Simulation summary

ordered Ba$_{0.5}$Ca$_{0.5}$PtGa (P-3m1) | MS0 | density of states within about 0.2 eV of the Fermi level: 0.502 states/eV per atom
alpha-TeO2 (P41212), (101) surface, 8.1 Å film | HSE06 | calculated band gap: 3.44 eV; vs measured: TeO2 (P41212): optical gap = 3.69 eV (from a Tauc plot for an indirect gap, at room temperature, by diffuse reflectance, on a powder)
W5Mo7 (C2/m), (100) surface, 20.0 Å film | r2SCAN | work function: 4.66 eV
LaAt$_{3}$, Br replacing At (2-fold site) in a sheet, 1 out of 24 | HSE06 | calculated widest gap near the Fermi level: 2.719 eV | calculated gap between filled and empty levels: 2.719 eV
yttrium(III) selenide (C2/c), (010) slab, thickness t = 6.0 Å | HSE06 | surface energy: 0.47 J/m2
CaSc2Zn9 (C2/m) | r2SCAN+SOC | density of states within about 0.4 eV of the Fermi level: 0.526 states/eV per atom
CoPt (P4/nmm), (001) slab, thickness t = 14.4 Å | MEAM (force field) | surface energy: 2.23 J/m2
AgOF (C2/m), (010) slab, thickness t = 4.8 Å | PBEsol | surface energy: 0.15 J/m2
BaMgAsF (P4/nmm), (100) slab, thickness t = 8.7 Å | HSE06 | surface energy: 0.74 J/m2
InSn$_{3}$ (I4/mmm), (100) slab, thickness t = 9.3 Å | HSE06 | density of states within about 0.2 eV of the Fermi level: 0.473 states/eV per atom
ordered In$_{0.25}$Ga$_{0.75}$As$_{0.25}$P$_{0.25}$Sb$_{0.5}$ (I2$_{1}$2$_{1}$2$_{1}$) | r2SCAN (remark: doubtful: the gap is so narrow that the bands may be inverted) | hole mass (harmonic mean over directions): 0.063 m_e
TaMo$_{8}$ (I4/mmm) | PBEsol | elastic constant C33: 486.0 GPa | elastic constant C44: 105.7 GPa | Poisson's ratio (Hill average): 0.302 | longitudinal speed of sound in a polycrystal: 6.251 km/s | transverse speed of sound in a polycrystal: 3.330 km/s | elastic Debye temperature: 443.8 K
MgGa$_{2}$ (I4/mmm), (110) slab, thickness t = 6.4 Å | r2SCAN | surface energy: 0.56 J/m2
Ti2Co3Si (P63/mmc) | r2SCAN | lattice constant a: 4.785 Å | lattice constant c: 7.294 Å
Si2CN4 (Pc), Fe substituting for Si, 1 in 8 | HSE06 | lattice constant a: 7.227 Å | lattice constant b: 5.557 Å | lattice constant c: 4.931 Å | mean distance from the doped site to its 4 nearest neighbours: 1.904 Å | change in volume per atom: 2.297 %
Rh$_{5}$Pt (P-62m) | PBEsol | density of states within about 0.4 eV of the Fermi level: 1.700 states/eV per atom
Y$_{2}$Ir$_{4}$CuP$_{3}$ (P-4m2), S replacing P (4-fold site), 1 out of 12 | r2SCAN | substitution energy: 1.03 eV
Ag$_{3}$Cu (P4/nmm), (100) slab, thickness t = 8.5 Å | r2SCAN+D3(BJ)-ATM | work function: 4.23 eV
Hf$_{4}$RhCu (P4/mmm), (101) slab, thickness t = 12.2 Å | r2SCAN | surface energy: 2.30 J/m2
Ta2NbAsP2, (010) film, about 15 Å thick ({10-10} on the underlying hexagonal axes), with V for the outermost Ta | r2SCAN (remark: doubtful) | work function: 4.44 eV
Ba$_{2}$InO$_{3}$F (P4/nmm) | sX-LDA | calculated smallest direct gap: 4.089 eV
IrNi$_{2}$Pd$_{3}$ (Amm2) | TPSS | net magnetic moment: 0.53 μB/atom
PdAuAgCu (P4mm) | PBEsol (remark: without LO-TO splitting) | highest zone-center phonon frequency: 222 cm-1
GeSc2Te4 (R3m) | rev-vdW-DF2 | density of states within about 0.4 eV of the Fermi level: 0.238 states/eV per atom
HfIrCoIn (Imm2) | HSE06 | density of states within about 0.4 eV of the Fermi level: 0.281 states/eV per atom | spin polarisation near the Fermi level: 58.39 % | largest spin moment on one atom: 1.662 μB
ordered Mg$_{0.5}$Cd$_{0.25}$Zn$_{0.25}$Te (I-42m), neutral Cd monovacancy, 32-atom supercell | SOGGA (remark: doubtful: the moment doesn't fit the electron count, so bands are partly filled on this k-mesh) | net spin moment of the cell: 1.494 μB | largest spin moment on one atom: 0.202 μB
Pb3SnSe3Te (Amm2), neutral Pb vacancy (next to 5 Se and 1 Te), 32-atom cell, from the pure elements | HSE06 (remark: doubtful: it includes the strain energy of another functional's geometry) | formation energy: 1.85 eV
V$_{2}$Pt$_{3}$Zn (P4/mmm) | PBEsol (remark: without LO-TO splitting) | highest zone-center phonon frequency: 310 cm-1
Hf$_{2}$ZrC$_{3}$ (I4/mmm) | r2SCAN | formation energy: -1.11 eV/atom
YTaN2O (Pnma), (100) surface, 8.5 Å film | r2SCAN | electron affinity: 3.56 eV
RbAmO$_{2}$F$_{2}$ (R-3m), (11-20) slab, thickness t = 4.2 Å | HSE06 | ionization energy: 5.79 eV
GeSb4Se4 (P-3m1) | r2SCAN+rVV10 | lattice constant a: 4.079 Å | lattice constant c: 16.93 Å